1. SrCuAl2Si [I4mm]: anisotropic Eliashberg theory in PBEsol superconducting temperature by anisotropic Eliashberg theory 0.0 K
2. rhombohedral Li2Cu3Be [R-3m]: anisotropic Eliashberg theory in PBEsol superconducting temperature by anisotropic Eliashberg theory 0.0 K
3. cubic Ti3MoC4 [Pm-3m]: anisotropic Eliashberg theory in PBEsol superconducting temperature by anisotropic Eliashberg theory 9.5 K
4. CuTe2 [Pnnm]: anisotropic Eliashberg theory in PBEsol superconducting temperature by anisotropic Eliashberg theory 1.7 K [experiment: CuTe2 (Pa-3): superconducting temperature 1.3 K (roughly, by transport and specific heat, on a single crystal)]
5. Li2PtGa [F-43m]: anisotropic Eliashberg theory in PBEsol superconducting temperature by anisotropic Eliashberg theory 0.3 K
6. hexagonal SrCu2 [P6/mmm]: anisotropic Eliashberg theory in PBEsol superconducting temperature by anisotropic Eliashberg theory 0.0 K
7. hexagonal ThHg3 [P6_3/mmc]: anisotropic Eliashberg theory in PBEsol superconducting temperature by anisotropic Eliashberg theory 0.2 K
8. Zr2Al3 [Fdd2]: anisotropic Eliashberg theory in PBEsol superconducting temperature by anisotropic Eliashberg theory 0.0 K
9. orthorhombic NaGa2 [Imma]: anisotropic Eliashberg theory in PBEsol superconducting temperature by anisotropic Eliashberg theory 4.2 K
10. tetragonal CuGeP2 [P-4m2]: anisotropic Eliashberg theory in PBEsol superconducting temperature by anisotropic Eliashberg theory 0.0 K
11. cubic ScIr3B [Pm-3m]: anisotropic Eliashberg theory in PBEsol superconducting temperature by anisotropic Eliashberg theory 0.0 K
12. tetragonal Hf3Nb4Ag [P4/mmm]: anisotropic Eliashberg theory in PBEsol superconducting temperature by anisotropic Eliashberg theory 7.0 K
13. tetragonal Pt4CuGaGe [P4/mmm]: anisotropic Eliashberg theory in PBEsol superconducting temperature by anisotropic Eliashberg theory 0.0 K
14. tetragonal Ba2CaSi [P4/nmm]: anisotropic Eliashberg theory in PBEsol superconducting temperature by anisotropic Eliashberg theory 0.0 K
15. LaPdSi [P-6m2]: anisotropic Eliashberg theory in PBEsol superconducting temperature by anisotropic Eliashberg theory 7.6 K
16. PdH [Fm-3m]: anisotropic Eliashberg theory in PBEsol superconducting temperature by anisotropic Eliashberg theory 37.9 K [experiment: superconducting temperature 8.8 K]
17. tetragonal Lu3S4 [I4/mmm]: anisotropic Eliashberg theory in PBEsol superconducting temperature by anisotropic Eliashberg theory 0.0 K
18. Ir2P [Fm-3m]: anisotropic Eliashberg theory in PBEsol superconducting temperature by anisotropic Eliashberg theory 0.0 K
19. hexagonal CaHgPb [P6_3mc]: anisotropic Eliashberg theory in PBEsol superconducting temperature by anisotropic Eliashberg theory 0.0 K
20. L12 YPt3 [Pm-3m]: anisotropic Eliashberg theory in PBEsol superconducting temperature by anisotropic Eliashberg theory 0.0 K
21. LaPdTl [P-62m]: anisotropic Eliashberg theory in PBEsol superconducting temperature by anisotropic Eliashberg theory 1.9 K
22. cubic Na2AgPb [F-43m]: anisotropic Eliashberg theory in PBEsol superconducting temperature by anisotropic Eliashberg theory 0.1 K
23. tetragonal SrIr2GeAs [I4mm]: anisotropic Eliashberg theory in PBEsol superconducting temperature by anisotropic Eliashberg theory 0.5 K
24. L12 YPd3 [Pm-3m]: anisotropic Eliashberg theory in PBEsol superconducting temperature by anisotropic Eliashberg theory 0.0 K
25. Nb2CS MAX phase [P6_3/mmc]: anisotropic Eliashberg theory in PBEsol superconducting temperature by anisotropic Eliashberg theory 5.2 K [experiment: superconducting temperature 5 K (C content 0.8-1)]
26. Re2AlSi2 [I4/mmm]: anisotropic Eliashberg theory in PBEsol superconducting temperature by anisotropic Eliashberg theory 1.1 K
27. tetragonal La6InGa [P4/mmm]: anisotropic Eliashberg theory in PBEsol superconducting temperature by anisotropic Eliashberg theory 11.3 K
28. cubic Li3MgPb4 [Im-3m]: anisotropic Eliashberg theory in PBEsol superconducting temperature by anisotropic Eliashberg theory 2.7 K
29. LaBi [Fm-3m]: anisotropic Eliashberg theory in PBEsol superconducting temperature by anisotropic Eliashberg theory 0.0 K
30. C14 YMg2: anisotropic Eliashberg theory in PBEsol superconducting temperature by anisotropic Eliashberg theory 0.7 K
31. Cu2ZrS4 [P-3m1]: anisotropic Eliashberg theory in PBEsol superconducting temperature by anisotropic Eliashberg theory 1.4 K
32. tetragonal BaRu2Sb2 [I4/mmm]: anisotropic Eliashberg theory in PBEsol superconducting temperature by anisotropic Eliashberg theory 0.0 K